DFT results

According to rVV10, rhombohedral CdB2ZrO6 (R-3) has a theoretical smallest direct gap of 4.241 eV. According to DFT-PBEsol, 4H-Si (ε_biax = +2% in the (11-20) plane) has a strain normal to the (11-20) plane of -0.951 %. According to DFT-PBEsol, Mg2Cd4HgSe7 (R3m) has a hole mass (harmonic mean over directions) of 0.149 m_e. At the DFT (r2SCAN) level, WTiO4 (P-4m2) shows a density of states within about 0.2 eV of the Fermi level of 1.026 states/eV per atom, a spin polarisation near the Fermi level of 33.40 % and a largest spin moment on one atom of 0.442 μB. According to DFT (LDA), cubic RbAgF3 (Pm-3m) (under uniaxial strain of +0.5% in the [111] direction) has a volume of 15 Å³ per atom. Experimentally, unstrained RbAgF3 (I4/mcm) has a volume of 16.94 Å³/atom (diffraction). According to PBE0, rhombohedral Na3H6VO7 (R3) has a theoretical smallest direct gap of 6.317 eV. At the LAK level, tetragonal SrPbF4 (P4/nmm) shows a theoretical smallest direct gap of 4.721 eV. At the MACE-MPA-0 (machine-learned potential) level, monoclinic ordered Mg0.25Zn0.75O (Cm) shows a volume of 12 Å³ per atom. According to DFT (r2SCAN), TiRuO3 (R3c) (at 5 GPa) has a change in volume of -2.024 %. According to DFT-PBEsol, hexagonal TaC (P-62m) has a density of states within about 0.2 eV of the Fermi level of 0.638 states/eV per atom. At the PBE+D3 level, trigonal NaBiTeSe (P3m1) (P3m1-type order, 67% pairs of dissimilar atoms) shows a volume of 39 Å³ per atom. According to PET-OMAD-S (machine-learned potential), NbMo (Cmmm) has a volume of 16 Å³ per atom. According to DFT-PBE, monoclinic ZrSiO4 (P21/c) (remark: doubtful) has a hole mass (harmonic mean over directions) of 2.359 m_e. At the PBE+D3(BJ) level, Ga4SeS3 (P3m1) (+0.75% biaxial strain in the (0001) plane) shows a strain normal to the (0001) plane of -0.410 %. According to DFT-PBEsol, In3GaP4 (P-43m) has a theoretical band gap of 0.8 eV. Experimentally, In0.75Ga0.25P (P63mc) has a band gap of 1.6 eV (nanostructure, 10 K, photoluminescence assigned to band-to-band emission). At the DFT-PBEsol level, orthorhombic Ir2Pt3PdSi3 (Amm2) (using the Co2Pt3PdSi3 cell parameters) shows a theoretical band gap of 0.0 eV.